DFT (PBEsol) run on ZnCuSi in F-43m, no. 216 finished: volume per atom = 14.8 Å³/atom
BLYP run on SrGaAlS4 in P4/nbm, no. 125 finished: volume per atom = 26.0 Å³/atom
r2SCAN+D3(BJ) run on In2Ga2Se3Te in Cm, no. 8 finished: volume per atom = 28.5 Å³/atom
DFT-LDA run on Pb2Sb2STe4 in R3m, no. 160 finished: volume per atom = 30.7 Å³/atom
DFT (PBEsol) run on Heusler NbCo2Al in Fm-3m, no. 225, -0.8% (001) biaxial strain finished: volume per atom = 12.7 Å³/atom
HSE06 hybrid DFT run on RuAgZn2 in Fm-3m finished: volume per atom = 14.3 Å³/atom
EAM (force field) run on TiCu3 in Pmmn, -1.5% uniaxial strain along [100] finished: volume per atom = 13.2 Å³/atom
HSE06 hybrid DFT run on Mg2CdZnS4 in I-42m finished: volume per atom = 22.6 Å³/atom
PET-OMat-S (machine-learned potential) run on TiMnPt2 in I4/mmm, no. 139 finished: volume per atom = 14.8 Å³/atom
DFT (PBEsol) run on SrZn2CdGa in I4mm, no. 107 finished: volume per atom = 21.2 Å³/atom
r2SCAN meta-GGA run on Ag2SiS3 in Cc, no. 9 finished: volume per atom = 21.2 Å³/atom
r2SCAN0 run on BiOF in R-3m, no. 166 finished: volume per atom = 15.3 Å³/atom; vs measured: BiOF (P4/nmm): volume = 14.66 Å³/atom (diffraction)
HSE06 hybrid DFT run on YPtAl in P-62m, no. 189 finished: volume per atom = 19.6 Å³/atom
r2SCAN+D3(BJ)-ATM run on Bi2O2S in Pnnm, no. 58 finished: volume per atom = 17.7 Å³/atom
DFT (PBEsol) run on rutile SnO2, -1% (100) biaxial strain finished: volume per atom = 12.1 Å³/atom; vs measured: unstrained SnO2 (P42/mnm): volume = 11.92 Å³/atom (diffraction)
r2SCAN meta-GGA run on Y2Ni2Ga in Immm finished: volume per atom = 18.4 Å³/atom
rVV10 run on MgWS4 in C2/c, no. 15 finished: volume per atom = 22.2 Å³/atom
PBE0+SOC run on Au2GaAlSe4 in I-42m finished: volume per atom = 24.3 Å³/atom
SCAN+rVV10 run on MgZnO2 in P4/mmm, no. 123, -1% [110] uniaxial strain finished: volume per atom = 9.4 Å³/atom
HISS+SOC run on AgGaZn5 in P4/mmm, no. 123 finished: volume per atom = 16.7 Å³/atom
WC run on InGa4PAs4 in R3m, no. 160 finished: volume per atom = 23.8 Å³/atom
r2SCAN meta-GGA run on Zr3TiPd2 in Amm2 finished: volume per atom = 19.0 Å³/atom
MACE-MPA-0 (machine-learned potential) run on Al4GeO8 in C2/m, no. 12, -1% [100] uniaxial strain finished: volume per atom = 10.2 Å³/atom
DFT (PBEsol) run on HfRh in P21/m, no. 11 finished: volume per atom = 17.2 Å³/atom; vs measured: HfRh (Pm-3m): volume = 16.80 Å³/atom (diffraction)
WC run on NaBC in P63/mmc, no. 194 finished: volume per atom = 9.5 Å³/atom
r2SCAN meta-GGA run on Ir7Sn in Fm-3m, no. 225 finished: volume per atom = 14.8 Å³/atom
DFT (PBEsol) run on TaNbN2 in P-62m, no. 189 finished: volume per atom = 10.6 Å³/atom
DFT (PBEsol) run on La5YMo2O12 in P1 (remark: not the ground state) finished: volume per atom = 15.4 Å³/atom
DFT-LDA run on AlB3N4 in P-4m2, no. 115, +2.4% (001) biaxial strain finished: volume per atom = 7.0 Å³/atom
r2SCAN meta-GGA run on CdTiSO6 in P312, no. 149 finished: volume per atom = 10.8 Å³/atom
HSE06 hybrid DFT run on CdIn2GeSbAs3 in Cm finished: volume per atom = 28.3 Å³/atom
r2SCAN meta-GGA run on GaBP2 in R3m, no. 160, +1.5% (10-10) biaxial strain finished: volume per atom = 16.2 Å³/atom